Within DFT (PBE), Fe2Ir3PdNi2 (space group Pmm2) (remark: not the ground state) is found to have a density of 14.36 g/cm³, a mean distance to the nearest neighbour of 2.607 Å, a lattice constant a of 3.771 Å, a lattice constant b of 3.786 Å, a lattice constant c of 7.386 Å and a mean distance from the Ir site to its 12 nearest neighbours of 2.659 Å.

VSeS (space group P-6m2) was studied in PBE+D3(BJ), where its density equals 5.021 g/cm³, its mean distance to the nearest neighbour equals 2.396 Å, its lattice constant a equals 3.210 Å, its lattice constant c equals 24.01 Å and its mean distance from the V site to its 6 nearest neighbours equals 2.410 Å.

Within DFT (PBEsol), NiYGe<sub>3</sub> (space group Cmmm) is found to have a density of 6.926 g/cm³, a mean distance to the nearest neighbour of 2.443 Å, a lattice constant a of 4.037 Å, a lattice constant b of 21.46 Å, a lattice constant c of 4.045 Å and a mean distance from the Ge site to its 3 nearest neighbours of 2.383 Å. As measured, it has a = 4.054, b = 21.52, c = 4.062 Å (orthorhombic SmNiGe3-type, 300 K, Cmmm setting, powder x-ray diffraction with Si reference, on the paper's own axes).

Within DFT (PBEsol), ScYH<sub>6</sub>O<sub>6</sub> (space group P-6) is found to have a density of 3.562 g/cm³, a mean distance to the nearest neighbour of 1.169 Å, a lattice constant a of 6.188 Å, a lattice constant c of 3.317 Å and a mean distance from the Sc site to its 6 nearest neighbours of 2.250 Å.

Sn (space group Pm-3m) was studied in DFT-LDA, where its density equals 7.322 g/cm³, its mean distance to the nearest neighbour equals 2.997 Å, its lattice constant a equals 2.997 Å and its mean distance from the Sn site to its 6 nearest neighbours equals 2.997 Å. Experimentally, Sn (white, tetragonal, I41/amd) has a density of 7.287 g/cm³.

MoCrN<sub>2</sub> (space group P-3m1) (P-3m1 atomic arrangement with 62% mixed pairs) was studied in DFT (PBE) (remark: doubtful: the cells may differ in a second way, such as a distortion that only some of them made, so their differences needn't come from the stated change), where its density equals 7.957 g/cm³, its mean distance to the nearest neighbour equals 2.085 Å, its lattice constant a equals 5.591 Å and its lattice constant c equals 5.426 Å.

Within DFT (PBE), gamma'-MoC (space group P63/mmc) is found to have a density of 8.543 g/cm³, a mean distance to the nearest neighbour of 2.198 Å, a lattice constant a of 2.918 Å, a lattice constant c of 11.38 Å and a mean distance from the C site to its 6 nearest neighbours of 2.205 Å. In experiments on MoC (P63/mmc), a = 2.932, c = 10.97 Å (γ', TiP type, probably stabilised by oxygen or other impurities). In experiments on MoC (phase not stated), the density is 8.78 g/cm³ (293 K, theoretical, from lattice parameters).

AlLaSc<sub>2</sub>O<sub>6</sub> (space group R3) was studied in DFT (PBEsol), where its density equals 4.919 g/cm³, its mean distance to the nearest neighbour equals 2.014 Å, its lattice constant a equals 5.373 Å, its lattice constant c equals 14.25 Å and its mean distance from the La site to its 6 nearest neighbours equals 2.526 Å.

Within PBE+D3(BJ), InSb<sub>3</sub>Se<sub>2</sub>Te<sub>4</sub> (space group Cm) is found to have a density of 6.511 g/cm³, a mean distance to the nearest neighbour of 2.932 Å, a lattice constant a of 7.281 Å, a lattice constant b of 4.201 Å, a lattice constant c of 19.30 Å and a β of the conventional cell of 97.09 °.

Within DFT (PBE), NbSnBa<sub>2</sub>O<sub>6</sub> (space group P4/mmm) is found to have a density of 6.256 g/cm³, a mean distance to the nearest neighbour of 2.221 Å, a lattice constant a of 6.069 Å, a lattice constant c of 4.196 Å and a mean distance from the Nb site to its 6 nearest neighbours of 2.020 Å.

LaPbAlNbO6 (space group P42/mmc) was studied in r2SCAN meta-GGA, where its density equals 7.680 g/cm³, its mean distance to the nearest neighbour equals 2.093 Å, its lattice constant a equals 5.517 Å and its lattice constant c equals 7.984 Å.

Within DFT (PBEsol), ordered CdS<sub>0.5</sub>Te<sub>0.5</sub> (space group P3m1) is found to have a density of 5.499 g/cm³, a mean distance to the nearest neighbour of 2.592 Å, a lattice constant a of 4.338 Å, a lattice constant c of 7.126 Å and a mean distance from the Cd site to its 4 nearest neighbours of 2.668 Å.

Within rVV10, orthorhombic germanium monosulfide (space group Pnma) is found to have a density of 3.912 g/cm³, a mean distance to the nearest neighbour of 2.486 Å, a lattice constant a of 10.80 Å, a lattice constant b of 3.725 Å, a lattice constant c of 4.418 Å and a shortest distance from Ge to another atom of 2.486 Å. In experiments on GeS (Pnma), the density is 4.24 g/cm³ (orthorhombic) and a = 10.44, b = 3.65, c = 4.3 Å (diffraction, on the paper's own axes).

Within PBE+D3(BJ), iron diselenide (space group P-3m1) (remark: not the ground state) is found to have a density of 6.655 g/cm³, a mean distance to the nearest neighbour of 2.387 Å, a lattice constant a of 3.405 Å, a lattice constant c of 5.312 Å and a shortest distance from Fe to another atom of 2.387 Å. In the lab, FeSe2 (marcasite, Pnnm) shows a density of 7.12 g/cm³ (X-ray diffraction).

Within DFT (PBEsol), ordered Si<sub>0.125</sub>Ge<sub>0.875</sub> (space group P3m1) is found to have a density of 4.975 g/cm³, a mean distance to the nearest neighbour of 2.429 Å, a lattice constant a of 3.979 Å, a lattice constant c of 13.06 Å and a mean distance from the Si site to its 4 nearest neighbours of 2.416 Å.

Within rev-vdW-DF2, HfSi<sub>3</sub>C<sub>3</sub>Sn (space group R3m) is found to have a density of 6.266 g/cm³, a mean distance to the nearest neighbour of 2.046 Å, a lattice constant a of 3.122 Å, a lattice constant c of 39.32 Å and a mean distance from the Hf site to its first shell of neighbours of 2.809 Å.